At the MACE-MPA-0 (machine-learned potential) level, Li4Zn4AsP3 [P-43m] shows a formation enthalpy of -0.54 eV atom⁻¹.
According to rSCAN, Hf4CN3 [R-3m] has a N(E) within ~0.4 eV of E_F of 0.253 states/eV per atom.
According to GGA-PBEsol, a neutral interstitial H atom in CrAuS2 [R-3m] (calculated in a cell of 32 atoms) has a theoretical E_gap (HOMO-LUMO) of 0.000 eV.
At the GGA-PBEsol level, Ga2NP(11-20) surface [P3m1] (slab thickness = 7.0 Å) shows a CBM depth below vacuum of 4.26 eV.
According to PET-OMat-S (machine-learned potential), a neutral N monovacancy (site 2 of 2) in β-Sn3N4 (N-rich environment, 28 atoms per supercell) has a formation enthalpy of 0.80 eV.
According to HSE06@PBE, a nanosheet of ε-InSe (number of layers: 3) has a theoretical smallest valence-to-conduction band gap at the same k-point of 1.370 eV. In experiments on InSe (P-6m2), the optical gap is 1.9 eV (film, 2 layers, 300 K, photoluminescence).
At the HSEsol level, a neutral O monovacancy (site 1 of 2) in SiO2 [P6_322] (calculated in a cell of 36 atoms) shows a theoretical maximum bandgap in the neighbourhood of the Fermi energy of 6.773 eV and a theoretical E_gap (HOMO-LUMO) of 6.773 eV. Experiment gives undoped SiO2 (quartz, P3121) a band gap of 9.0 eV (approximate).
At the GGA-PBEsol level, SnMg2S3(010) surface [Immm] (slab thickness = 11.0 Å) shows a mean NN distance of 2.577 angstrom, a geometric slab thickness excluding atomic radii of 8.640 angstrom and a smallest interatomic separation of 2.531 angstrom.
At the PBE+D3(BJ) level, the (010) surface of Cd2SnO4 [Pbam] (14.9 Å film) (remark: doubtful: it includes the strain energy of another functional's geometry) shows a specific surface energy of 1.18 J m⁻².
At the PET-MAD-S 1.6 (machine-learned potential) level, WMoZrN3 [Cmc2_1] shows a formation enthalpy of -0.80 eV atom⁻¹.
According to GGA-PBE, a nanosheet of Hf3Se5S has a lattice parameter along the a axis of 3.759 angstrom, a b lattice parameter of 9.909 angstrom, a mean NN distance of 2.640 angstrom, a vertical height h between the lowest and highest atoms of 3.199 angstrom and an average bond length from S to its 3 closest atoms of 2.555 angstrom.
According to LDA, a neutral Cu monovacancy in CdCu2O4 [I4_1/amd] (calculated in a cell of 28 atoms) (remark: doubtful: the moment doesn't fit the electron count, so bands are partly filled on this k-mesh) has a theoretical E_gap (HOMO-LUMO) of 0.000 eV.